- V2Mn (I4/mmm): PET-OMat-S (machine-learned potential) shear modulus (Hill average) 89.87 GPa, Young's modulus (Hill average) 236.3 GPa, elastic constant C11 377.3 GPa, elastic constant C12 133.7 GPa, elastic constant C13 134.9 GPa, elastic constant C33 354.1 GPa
- tetragonal YScIn2N4 (P4mm): PET-OMAD-S (machine-learned potential) shear modulus (Hill average) 104.6 GPa, Young's modulus (Hill average) 259.7 GPa, elastic constant C11 303.1 GPa, elastic constant C12 66.06 GPa, elastic constant C13 120.3 GPa, elastic constant C33 290.4 GPa
- FeAs2 (Pnnm), at 8 GPa: PET-OMAD-S (machine-learned potential) shear modulus (Hill average) 77.34 GPa, Young's modulus (Hill average) 203.0 GPa, Poisson's ratio (Hill average) 0.312, longitudinal speed of sound in a polycrystal 5.913 km/s, transverse speed of sound in a polycrystal 3.088 km/s, elastic Debye temperature 426.4 K; vs observed: FeAs2 (Pnnm) at ambient pressure: Debye temperature = 510 K (single crystal, calorimetric, specific heat)
- tetragonal Sr2CaBN3 (P4/mmm): PET-OMAD-S (machine-learned potential) shear modulus (Hill average) 13.85 GPa, Young's modulus (Hill average) 39.13 GPa, elastic constant C11 135.6 GPa, elastic constant C12 44.24 GPa, elastic constant C13 50.97 GPa, elastic constant C33 109.3 GPa